## SnxMo1−xS2 (x = 0.762) (P-3m1, #164), substitutionally disordered alloy
r2SCAN+rVV10 results
volume: 22.4 Å³/atom

## Sn(O1−xSx)2 (x = 0.0595) (P42/mnm, #136), substitutionally disordered alloy
r²SCAN results
volume: 12.6 Å³/atom

## ScOBr (scandium oxybromide) (Pmmn, #59)
r2SCAN+rVV10 results
volume: 20.1 Å³/atom
observed: volume = 20.36 Å³/atom (293 K, diffraction)

## SiAs2 (silicon diarsenide) (C2/m, #12)
r2SCAN+rVV10 results
volume: 23.7 Å³/atom
observed: SiAs2 (Pa-3): volume = 18.21 Å³/atom (diffraction)

## Fe2P2O7 (ferrous pyrophosphate) (P-1, #2)
r2SCAN+U results
volume: 11.2 Å³/atom
observed: volume = 11.12 Å³/atom (diffraction)

## GexPd1−xS (x = 0.875) (Pnma, #62), substitutionally disordered alloy
r2SCAN+rVV10 results
remark: The cell didn't keep the structure that is given, since its atoms moved up to 1.1 Å from their sites, so its values are those of a distorted form
volume: 20.7 Å³/atom

## TiC1−xNx (x = 0.5) (Fm-3m, #225), substitutionally disordered alloy
r²SCAN results
volume: 9.8 Å³/atom

## ScxZr1−xIr3B4 (x = 0.75) (P63/m, #176), substitutionally disordered alloy
r²SCAN results
volume: 10.8 Å³/atom

## Y3Ga0.5Al0.5C (Pm-3m), random alloy
r²SCAN results
volume: 23.1 Å³/atom

## Zr5N2 (C2/c)
r²SCAN results
volume: 17.3 Å³/atom

## YxMg1−xNiSb (x = 0.238) (F-43m, #216), substitutionally disordered alloy
r²SCAN results
volume: 19.1 Å³/atom

## Ba10Cu5O17 (P-1, #2)
r²SCAN results
volume: 16.3 Å³/atom

## CaCoSi (P4/nmm)
r2SCAN+rVV10 results
volume: 18.8 Å³/atom

## Br8Ge3Mn (R-3m, #166)
r2SCAN+U+rVV10 results
volume: 28.7 Å³/atom

## LuV0.625Ni0.375O3 (Pnma), random alloy
r2SCAN+U results
volume: 10.8 Å³/atom

## Lu6IrO12 (R-3)
r²SCAN results
volume: 12.7 Å³/atom

## BaCu2GeSe4 (P3121)
r2SCAN+rVV10 results
volume: 24.6 Å³/atom

## Br5Eu2 (P21/m, #11)
r2SCAN+rVV10 results
volume: 31.4 Å³/atom

## GaSe8Ta4 (F-43m, #216)
r²SCAN results
volume: 21.9 Å³/atom
observed: volume = 21.37 Å³/atom (293 K, diffraction)

## BaMnS2 (Cmcm, #63)
r2SCAN+rVV10 results
volume: 24.9 Å³/atom

## LuAgAu3 (I4/m, #87), substitutionally disordered alloy
r²SCAN results
volume: 18.6 Å³/atom

## CaNb2O6 (Pbcn)
r²SCAN results
volume: 12.6 Å³/atom
observed: volume = 12.41 Å³/atom (diffraction)

## MgSixGe1−xN2 (x = 0.625) (Pna21, #33), substitutionally disordered alloy
r²SCAN results
volume: 11.0 Å³/atom

## Cu0.5Ag0.5AlS2 (I-42d), random alloy
r²SCAN results
volume: 19.7 Å³/atom